DFT results

NbSn₂Te₃SSe₂ (space group Cm) by r2SCAN+D3(BJ) -> lattice constant a 14.50 Å, cell length b 3.859 Å, c-axis lattice parameter 9.640 Å, density ρ 5.774 g/cm3, avg. NN distance rNN 2.695 Å, ∠(a, c) of the conventional cell 105.6 °
Pt3HgIn2 (space group P4/mmm), +1.5% biaxial strain in the (001) plane by r²SCAN -> lattice constant a 3.108 Å, c-axis lattice parameter 11.08 Å, density ρ 15.76 g/cm3, avg. NN distance rNN 2.836 Å, minimum first-shell coordination distance d_min of Pt 2.800 Å, maximum first-shell bond length around platinum 3.108 Å
Ge₄SiC (space group P3m1) by r²SCAN -> lattice constant a 3.723 Å, c-axis lattice parameter 9.256 Å, density ρ 4.942 g/cm3, avg. NN distance rNN 2.215 Å, minimum first-shell coordination distance d_min of Si 2.213 Å, maximum first-shell bond length around silicon 2.381 Å
C7H9N (space group C2/c), at 3 GPa by HSE06+D3 -> lattice constant a 12.19 Å, cell length b 5.966 Å, c-axis lattice parameter 8.779 Å, density ρ 1.390 g/cm3, avg. NN distance rNN 1.136 Å, minimum first-shell coordination distance d_min of N 1.327 Å
CsMg₃ZnPAs₂ (space group Pmm2) by HSE -> lattice constant a 4.290 Å, cell length b 4.428 Å, c-axis lattice parameter 10.71 Å, density ρ 3.687 g/cm3, avg. NN distance rNN 2.737 Å
Se (space group C2/c), (001) in-plane biaxial strain of -0.5% by r2SCAN+D3(BJ) -> lattice constant a 20.20 Å, cell length b 10.22 Å, c-axis lattice parameter 9.189 Å, density ρ 4.489 g/cm3, avg. NN distance rNN 2.347 Å, minimum first-shell coordination distance d_min of Se 2.337 Å; vs experiment: unstrained Se (phase not stated): density = 4.79 g/cm³ (one of several solid forms)
AgAuN₂O₆ (space group P2), P = 4 GPa by GGA-PBEsol -> lattice constant a 4.013 Å, cell length b 4.808 Å, c-axis lattice parameter 6.237 Å, density ρ 5.919 g/cm3, avg. NN distance rNN 1.469 Å, minimum first-shell coordination distance d_min of N 1.262 Å
Ca₃WO₆ (space group P2₁/c), [100] axis strained uniaxially by +2.4% by r²SCAN -> lattice constant a 5.678 Å, cell length b 5.786 Å, c-axis lattice parameter 9.767 Å, density ρ 5.073 g/cm3, avg. NN distance rNN 2.053 Å, minimum first-shell coordination distance d_min of W 1.928 Å; vs experiment: Ca3WO6 (P21/c): a = 5.54, b = 5.79 Å (powder XRD, on the paper's own axes)
Co₅Ni₂Si₂Ge₂ (space group P3m1) by r²SCAN -> lattice constant a 3.863 Å, c-axis lattice parameter 9.936 Å, density ρ 7.934 g/cm3, avg. NN distance rNN 2.319 Å
Ca₄Ni₄Si₃Ge (space group R3) by r²SCAN -> lattice constant a 8.671 Å, c-axis lattice parameter 10.59 Å, density ρ 3.988 g/cm3, avg. NN distance rNN 2.451 Å, minimum first-shell coordination distance d_min of Ca 2.945 Å, maximum first-shell bond length around calcium 3.763 Å
Cr6FeCoB4 (space group Amm2), +1.6% biaxial strain in the (001) plane by r²SCAN -> lattice constant a 4.248 Å, cell length b 7.217 Å, c-axis lattice parameter 7.162 Å, density ρ 7.109 g/cm3, avg. NN distance rNN 2.149 Å, minimum first-shell coordination distance d_min of B 2.089 Å
TaNbIr₆ (space group P6̄m2), (0001) in-plane biaxial strain of +4.5% by r²SCAN -> lattice constant a 5.799 Å, c-axis lattice parameter 4.349 Å, density ρ 18.71 g/cm3, avg. NN distance rNN 2.738 Å, minimum first-shell coordination distance d_min of Ir 2.731 Å, maximum first-shell bond length around iridium 2.941 Å
BaRhO6I (space group P312) by r²SCAN (remark: doubtful: two programs disagree under PBEsol) -> lattice constant a 5.234 Å, avg. NN distance rNN 2.007 Å
layered perovskite Sr2MoO4 (space group I4/mmm) by r²SCAN -> lattice constant a 3.901 Å, c-axis lattice parameter 12.95 Å, density ρ 5.651 g/cm3, avg. NN distance rNN 2.135 Å; vs experiment: a = 3.917, c = 12.859 Å (K2NiF4 type, tetragonal, powder X-ray diffraction)
TGG (Tb₃Ga₅O₁₂) by GGA-PBEsol -> lattice constant a 12.30 Å, density ρ 7.256 g/cm3, avg. NN distance rNN 1.940 Å; vs experiment: a = 12.355 Å, density = 7.13 g/cm³ (theoretical density)
Zn₄Cu₃ (space group I4/mmm), [110] axis strained uniaxially by -1.5% by r²SCAN -> lattice constant a 2.942 Å, c-axis lattice parameter 20.49 Å, density ρ 8.466 g/cm3, avg. NN distance rNN 2.504 Å, minimum first-shell coordination distance d_min of Cu 2.487 Å, maximum first-shell bond length around copper 2.999 Å